Calculated properties

GGA-PBE run on LuZr3 in Pm-3m finished: total magnetic moment per atom = 0.0 Bohr magnetons per atom
r2SCAN+U run on SrCaFe2O5 in C2, No. 5 finished: D_calc = 4.53 g/cm^3
r²SCAN run on LuUO4 in I4_1/amd, No. 141 finished: D_calc = 10.71 g/cm^3, formation energy ΔE_cp relative to the most competing phases = 11 meV atom⁻¹, energy of cohesion = 7.25 eV atom⁻¹
r2SCAN+U run on NaMn2F5 in Cmcm, No. 63 finished: volume = 15 A^3/atom
r²SCAN run on YCoSi3 in I4mm, No. 107 finished: total magnetic moment per atom = 0.0 Bohr magnetons per atom
r²SCAN run on Ge in P-3m1, No. 164 finished: formation energy per atom = 0.1 eV atom⁻¹
r²SCAN run on Cr2IrN in P-6m2, No. 187 finished: E(lowest non-FM order) − E(FM) = -281 meV per magnetic atom
r2SCAN+rVV10 run on Na2PbS2 in Pbcn, No. 60 finished: D_calc = 4.30 g/cm^3, formation energy ΔE_cp relative to the most competing phases = 77 meV atom⁻¹, energy of cohesion = 3.26 eV atom⁻¹
r²SCAN run on Cs2SBr6 in Fm-3m, No. 225 finished: ion-clamped dielectric constant (r²SCAN) = 4.45
r2SCAN+rVV10 run on Cr3TeCl7 in P3m1, No. 156 finished: calculated minimum direct band gap = 2.02 eV
r2SCAN+rVV10 run on Ba6Pb2AsH in Fm-3m finished: D_calc = 5.51 g/cm^3, formation energy ΔE_cp relative to the most competing phases = 164 meV atom⁻¹, energy of cohesion = 3.23 eV atom⁻¹, DOS(E_F) = 0.03 per eV per atom
r2SCAN+rVV10 run on CoS in P4/nmm, No. 129 finished: max. atomic moment = 0.54 μB, magnetisation μ_0M = 0.20 T, spin polarization ratio at the Fermi energy (absolute value) = 40 %, E(lowest non-FM order) − E(FM) = 0.4 meV per magnetic atom
r²SCAN run on Ta4WSi3 in I4/mcm, No. 140 finished: D_calc = 13.31 g/cm^3, formation energy ΔE_cp relative to the most competing phases = 4 meV atom⁻¹, energy of cohesion = 7.30 eV atom⁻¹, DOS(E_F) = 0.50 per eV per atom
r²SCAN run on VCoPt in Imm2, No. 44, no spin finished: D_calc = 13.25 g/cm^3, energy of cohesion = 5.27 eV atom⁻¹, DOS(E_F) = 0.92 per eV per atom
r²SCAN run on SmHS in P-6m2 finished: D_calc = 6.22 g/cm^3, formation energy ΔE_cp relative to the most competing phases = -89 meV atom⁻¹
r2SCAN+rVV10 run on CdAsP in P4122 finished: D_calc = 5.17 g/cm^3, formation energy ΔE_cp relative to the most competing phases = 25 meV atom⁻¹, energy of cohesion = 2.77 eV atom⁻¹
r²SCAN run on ScCrTcRu in F-43m, no spin finished: D_calc = 8.59 g/cm^3, energy of cohesion = 5.07 eV atom⁻¹, DOS(E_F) = 0.458 per eV per atom
r²SCAN run on NiAs-type CrTe in P63/mmc finished: volume = 24 A^3/atom [measured: volume = 21.31 Å³/atom (diffraction)]
GGA-PBE run on SrF in Pm-3m, No. 221, no spin finished: calculated E_g = 0.0 eV
r²SCAN run on ScBeGa in P63/mmc finished: formation energy per atom = -0.5 eV atom⁻¹
r2SCAN+D4 run on Si5N2S3Cl10 in P1, No. 1 finished: volume = 26 A^3/atom
r²SCAN run on CsLaHf2O6 in Cmmm, No. 65 finished: volume = 14 A^3/atom
the Bethe-Salpeter equation (on r2SCAN's bands) run on Na2C2O4 in P-1, No. 2, gap: G0W0 finished: lowest singlet exciton binding energy from the Bethe–Salpeter equation = 3.782 eV, splitting between the lowest singlet and the lowest bright exciton = 2585 meV, splitting between the lowest singlet and the first non-dark singlet = 152 meV, first bright exciton's total oscillator strength = 0.18 per nm³, f_osc (first bright exciton, optimal polarization) = 0.5 per nm³, exciton singlet–triplet splitting = 446.8 meV
DFT (HSE06) run on ZnFeO2 in Fdd2, No. 43, start: HSE06 finished: E_g (HSE06 starting point for G₀W₀) = 0.96 eV
r²SCAN run on AgCu3ZrTe4 in P-43m, No. 215 finished: D_calc = 6.16 g/cm^3, formation energy ΔE_cp relative to the most competing phases = 72 meV atom⁻¹, energy of cohesion = 3.62 eV atom⁻¹
r2SCAN+rVV10 run on La2TiN2S2 in Fmm2, No. 42 finished: volume = 18 A^3/atom
r²SCAN run on Ti5Mn7H3 in P3 finished: volume = 12 A^3/atom
r2SCAN+U+rVV10 run on RbFe2Cl6 in Fm-3m, No. 225 finished: max. atomic moment = 4.01 μB, magnetisation μ_0M = 0.05 T, E(lowest non-FM order) − E(FM) = -159 meV per magnetic atom
HSE run on ScOI in Pmmn, No. 59 finished: calculated minimum direct band gap = 3.37 eV
r²SCAN run on Ca3N2 in R-3c, No. 167 finished: ion-clamped dielectric constant (r²SCAN) = 5.99
GGA-PBE run on Ba5Re2N8 in P-4, No. 81 finished: D_calc = 5.97 g/cm^3, formation energy ΔE_cp relative to the most competing phases = -66 meV atom⁻¹, energy of cohesion = 5.18 eV atom⁻¹
GGA-PBE run on AgAlTe2 in I-42d, No. 122 finished: calculated minimum direct band gap = 1.04 eV [measured: band gap = 2.35 eV]